HISS gives erbium [P6₃/mmc, #194] a density of states within about 0.2 eV of the Fermi level of 0.663 states/eV per atom, a spin polarisation near the Fermi level of -9.89 % and a largest spin moment on one atom of 2.102 μB. Experimentally, it has an ordered moment of 9 μB (hcp, for Er, neutron diffraction).
GGA-PBEsol gives the (100) surface of ZrPd2Cu [Pmmn] (9.1 Å film) a density of states within about 0.2 eV of the Fermi level of 0.554 states/eV per atom.
HSE gives rock-salt plutonium monobismuthide (remark: not the ground state) a density of states within about 0.2 eV of the Fermi level of 1.355 states/eV per atom, a spin polarisation near the Fermi level of 81.73 % and a largest spin moment on one atom of 5.116 μB. When it is measured, the ordered moment is 0.5 μB (for Pu).
HISS gives a (110)-oriented surface of CoPd₄Al₅ [P4/mmm, #123] (8.5 Å film) a density of states within about 0.2 eV of the Fermi level of 0.262 states/eV per atom, a spin polarisation near the Fermi level of -5.33 % and a largest spin moment on one atom of 1.756 μB.
LDA gives a thin (010)-oriented layer of Ru₂PtGa₃ (about 13 Å thick ({110} on the underlying cubic axes), with Cu for the outermost Ru) (remark: doubtful) a density of states within about 0.2 eV of the Fermi level of 0.437 states/eV per atom.
WC gives VNi [P4/nmm, #129] a density of states within about 0.2 eV of the Fermi level of 0.850 states/eV per atom and a mean Fermi velocity of 2.841 10⁵ m/s.
HISS predicts that a (110)-oriented surface of Pt₃AuZn₄ [P4/mmm, #123] (4.0 Å film) has a density of states within about 0.2 eV of the Fermi level of 0.289 states/eV per atom.
N12 predicts that the (11-20) surface of PdAuSnSb [P3m1] (4.2 Å film) has a density of states within about 0.2 eV of the Fermi level of 0.491 states/eV per atom.
GGA-PBEsol predicts that a (100)-oriented surface of Ni₂AgSn [Ama2, #40] (4.4 Å film) has a density of states within about 0.2 eV of the Fermi level of 0.705 states/eV per atom.
HISS predicts that Ba₂RhNi₂ [R3̄m, #166] has a density of states within about 0.2 eV of the Fermi level of 0.458 states/eV per atom.
GGA-PBEsol gives a (101̄0)-oriented surface of Nb₂RuCo₃ [P6₃/mmc, #194] (4.1 Å film) a density of states within about 0.2 eV of the Fermi level of 1.441 states/eV per atom, a spin polarisation near the Fermi level of 12.38 % and a largest spin moment on one atom of 0.558 μB.
rVV10 predicts that OsTlOCl₄ [C2/m, #12] has a density of states within about 0.2 eV of the Fermi level of 0.536 states/eV per atom, a shear modulus (Hill average) of 22.53 GPa, a Young's modulus (Hill average) of 56.41 GPa and a Poisson's ratio (Hill average) of 0.252.
optB88-vdW gives Sc₄PdGa₃ [P4/mmm, #123] a density of states within about 0.2 eV of the Fermi level of 0.475 states/eV per atom.
r2SCAN+rVV10 gives the (010) surface of Pt5NiGe3 [Amm2] (17.3 Å film) a density of states within about 0.2 eV of the Fermi level of 0.269 states/eV per atom.
EV93 gives a (010)-oriented surface of Au₆Ag₅Sn [C2/m, #12] (8.7 Å film) a density of states within about 0.2 eV of the Fermi level of 0.317 states/eV per atom.
r²SCAN gives a (010)-oriented surface of Sc₂MnRh₃ [Cmmm, #65] (13.1 Å film) a density of states within about 0.2 eV of the Fermi level of 0.432 states/eV per atom, a spin polarisation near the Fermi level of 2.16 % and a largest spin moment on one atom of 3.905 μB.
HSE predicts that a (100) film of Mg2Ag2In (about 8 Å thick (on the ordered crystal's own axes), with Au for the outermost Ag) has a density of states within about 0.2 eV of the Fermi level of 0.346 states/eV per atom.
GGA-PBEsol gives a (101̄0)-oriented surface of Mg₃La₃Pd₂In [P6̄2m, #189] (6.5 Å film) a density of states within about 0.2 eV of the Fermi level of 0.889 states/eV per atom.
r2SCAN+SOC predicts that a (112̄0)-oriented surface of In₂CuAu₃Sn₃ [P3m1, #156] (6.9 Å film) has a density of states within about 0.2 eV of the Fermi level of 0.478 states/eV per atom.
GGA-PBEsol gives a (100)-oriented surface of Ti₂NbB₄ [Immm, #71] (7.6 Å film) a density of states within about 0.2 eV of the Fermi level of 0.503 states/eV per atom.
GGA-PBEsol predicts that a (101̄0)-oriented surface of SrNiCu₂ [R3̄m, #166] (5.9 Å film) (remark: doubtful) has a density of states within about 0.2 eV of the Fermi level of 0.698 states/eV per atom.
optB88-vdW gives a (100)-oriented surface of Ni₆SnTe₂ [I4mm, #107] (3.7 Å film) a density of states within about 0.2 eV of the Fermi level of 1.191 states/eV per atom.
GGA-PBEsol predicts that NiCu2Sn4 [C2/m] has a density of states within about 0.2 eV of the Fermi level of 0.350 states/eV per atom, a shear modulus (Hill average) of 39.04 GPa, a Young's modulus (Hill average) of 102.8 GPa, a Poisson's ratio (Hill average) of 0.317, a longitudinal speed of sound in a polycrystal of 4.157 km/s and a transverse speed of sound in a polycrystal of 2.152 km/s.
PBEsol+SOC predicts that a (110)-oriented surface of Sc₂FePt [P4/mmm, #123] (9.0 Å film) has a density of states within about 0.2 eV of the Fermi level of 0.998 states/eV per atom, a largest spin moment on one atom of 2.239 μB and a largest orbital moment on one atom, in size of 0.110 μB.